Calculated properties

Mg₈RbSe₈Br in Pm, monoclinic / r2SCANh / formation energy: -1.52 eV atom⁻¹
Au₅MgGd in I4̄m2, tetragonal / r2SCAN meta-GGA / net spin moment: 1.04 Bohr magnetons per atom
SnPtCe in Pnma, orthorhombic / r2SCAN meta-GGA / maximum local magnetic moment: 0.94 Bohr magnetons / magnetisation μ0M: 0.00 T / magnitude of the spin polarisation P at the Fermi energy: 0.0 % / energy gain of the FM state over the most stable alternative spin configuration: -3 meV per magnetic atom [expt.: ordered moment = 0.84 μB (single crystal, for Ce, 2 K, neutron diffraction)]
TaAc₂LiO₆ in C2/m, monoclinic / r2SCAN meta-GGA / average volume per atom: 13.3 Å3/atom
ThCr2Si2-type Pd₂LaAs₂ / r2SCAN meta-GGA / bulk modulus B: 112 GPa
Ag₃GdLi₆ in C2/m, monoclinic / r2SCAN meta-GGA / net spin moment: 0.00 Bohr magnetons per atom
Heusler SnPd₂Sc in Fm3̄m, cubic / r2SCAN meta-GGA / bulk modulus B: 137 GPa
Ba₅O₂S₃ in I4/mmm, tetragonal / r2SCAN+rVV10 / formation energy: -2.42 eV atom⁻¹
PbB₂O₃F₂ in P31m, trigonal / r2SCAN+rVV10 / bulk modulus B: 85 GPa
Ca3GdSi8 in P-4m2 / r2SCAN meta-GGA / shear modulus of elasticity: 45.1 GPa / Young's modulus E: 112 GPa
Ag₂Te in Cmcm, orthorhombic / GGA-PBE / mass per unit volume: 6.74 g/cm3 / formation energy ΔEcp relative to the most competing phases: 27 meV atom⁻¹ / cohesive energy: 2.52 eV atom⁻¹ [expt.: Ag2Te (P21/c): cohesive energy = 2.82 eV per atom (heats of formation); Ag2Te (hessite, monoclinic, P21/c): density = 8.4 g/cm³ (specific gravity of mineral)]
AlGaRu in P4/nmm, tetragonal / r2SCAN meta-GGA / formation energy: -0.56 eV atom⁻¹
MgCoH3 in R-3c / r2SCAN meta-GGA / net spin moment: 0.00 Bohr magnetons per atom
RuLu in Pm3̄m, cubic / r2SCAN meta-GGA / calculated band gap: 0.00 eV
Al₂PtIrY in I4mm, tetragonal / GGA-PBE / formation energy: -1.00 eV atom⁻¹
BaAlBO4 in P21/c / G0W0 with spin-orbit coupling / calculated band gap: 7.46 eV
Y₂Te₃ in Fddd, orthorhombic / HSE06 hybrid DFT / calculated lowest direct bandgap: 1.18 eV
MnIr2Se4 in Fd-3m / r2SCAN+rVV10 / average volume per atom: 20.8 Å3/atom
GaCo₄Fe₂As in P4/mmm, tetragonal / r2SCAN meta-GGA / average volume per atom: 11.6 Å3/atom
FeZr₂P₂ in P6₃/mmc, hexagonal / r2SCAN meta-GGA / average volume per atom: 16.2 Å3/atom
HgGd₂O₄ in C2/m, monoclinic / r2SCAN meta-GGA / formation energy: -2.81 eV atom⁻¹
Ru₂GdSi₂ in I4/mmm, tetragonal / r2SCAN+rVV10 / maximum local magnetic moment: 7.10 Bohr magnetons / magnetisation μ0M: 1.01 T / magnitude of the spin polarisation P at the Fermi energy: 13 % / energy gain of the FM state over the most stable alternative spin configuration: 6 meV per magnetic atom [expt.: ordered moment = 6.98 μB (tetragonal ThCr2Si2-type, for Gd, 5 K, neutron powder diffraction), saturation moment per atom = 1.4 μB (ThCr2Si2-type tetragonal, forced ferromagnetic, single crystal, 5 K, magnetization)]
SiO2 in Aea2 / GGA-PBE / calculated lowest direct bandgap: 5.48 eV [expt.: SiO2 (P42/mnm): optical gap = 8.75 eV (single crystal, 290 K, optical absorption threshold)]
inverse spinel Mn₂NiO₄ in Imma, orthorhombic / r2SCAN+U / maximum local magnetic moment: 4.20 Bohr magnetons / magnetisation μ0M: 0.92 T / energy gain of the FM state over the most stable alternative spin configuration: -66 meV per magnetic atom [expt.: Mn2NiO4 (phase not stated): saturation moment per atom = 0.25 μB (4.2 K, cation distribution parameter y = 0.93)]
CuAc₂CsSe₄ in Cmcm, orthorhombic / r2SCAN+rVV10 / bulk modulus: 42 GPa / shear modulus of elasticity: 20 GPa / Young's modulus E: 53 GPa
V₂MnS₄ in Fdd2, orthorhombic / r2SCAN+rVV10 / maximum local magnetic moment: 3.82 Bohr magnetons / magnetisation μ0M: 0.01 T / magnitude of the spin polarisation P at the Fermi energy: 59 % / energy gain of the FM state over the most stable alternative spin configuration: -14.5 meV per magnetic atom
Y3Fe9Co2B4 in P6/mmm / r2SCAN meta-GGA / mass per unit volume: 6.77 g/cm3 / formation energy ΔEcp relative to the most competing phases: 66 meV atom⁻¹ / cohesive energy: 5.13 eV atom⁻¹ / DOS(EF): 0.24 per eV per atom
LaKSiSe₄ in P2₁, monoclinic / r2SCAN meta-GGA / bulk modulus B: 20 GPa
CoO₂H in Pnnm, orthorhombic / GGA-PBE / calculated lowest direct bandgap: 0.86 eV
ZnAsO₂Cl in P2₁, monoclinic / HSE06+D3 / calculated band gap: 4.32 eV
CrAsO₄ in I4₁md, tetragonal, start: r²SCAN / spin-polarised G₀W₀@r2SCAN (with PBE+U's spin-orbit coupling added) / r2SCAN+G0W0 band gap with SOC: 1.47 eV / conduction band edge spin splitting (r2SCAN+G0W0 with SOC): 0.00 eV / spin-orbit-corrected offset of the lowest empty d level above EC in single-shot GW starting from r2SCAN: 1.44 eV
PdLi₆I₈ in Fm3̄m, cubic / r2SCAN meta-GGA / maximum local magnetic moment: 0.98 Bohr magnetons / magnetisation μ0M: 0.00 T / energy gain of the FM state over the most stable alternative spin configuration: -40 meV per magnetic atom